DFT results

Compound	Symmetry	Case	Method	Remark	Result	lab value
InAlSb2	R3m, rhombohedral	-	SevenNet-0 (machine-learned potential)	-	cell volume per atom 33 Å³/atom	-
NiPt2Co	Cmmm, orthorhombic	+0.75% biaxial strain in the (100) plane	PET-OMat-S (machine-learned potential)	not the ground state	cell volume per atom 14 Å³/atom	-
MoWO6	P2_1, monoclinic	-2.25% uniaxial strain along [010]	PW91	-	cell volume per atom 14 Å³/atom	-
Al3P2As	P3m1, trigonal	-	PBEsol	-	formation energy -0.5 eV/atom	-
Ag	-	+1% uniaxial strain along [001]	EAM (force field)	-	cell volume per atom 17 Å³/atom	unstrained Ag (Fm-3m): volume 17.05 Å³/atom (293 K, diffraction)
Nb2Ta2CN3	Cm, monoclinic	-	r²SCAN	-	N(E) within ~0.2 eV of EF 0.299 states/eV per atom	-
Ge	-	-	LDA	-	N(E) within ~0.2 eV of EF 0.014 states/eV per atom	-
Al2Ru	I4/mmm, tetragonal	-	LDA	without LO-TO splitting	highest-frequency Γ mode without LO–TO splitting 456 cm⁻¹	-
Ga2S2Te	I4_1md, tetragonal	-	MACE-MPA-0 (machine-learned potential)	-	formation energy -0.6 eV/atom	-
GeSi7C8	R3m	-	PET-OMAD-S (machine-learned potential)	-	single-crystal elastic constant C44 146.5 GPa; polycrystalline Poisson's ratio ν (Hill average) 0.180; empirically estimated Vickers hardness 25.57 GPa; longitudinal sound velocity vl (polycrystalline) 10.99 km/s; polycrystalline shear wave velocity 6.861 km/s; Debye temperature derived from elastic moduli 1026 K	-
Ru6ZrGe3Si3	P-6m2, hexagonal	-	r²SCAN	-	N(E) within ~0.4 eV of EF 0.849 states/eV per atom	-
AuInSSe	Pmm2	-	PBE+D3(BJ)	-	formation energy -0.1 eV/atom	-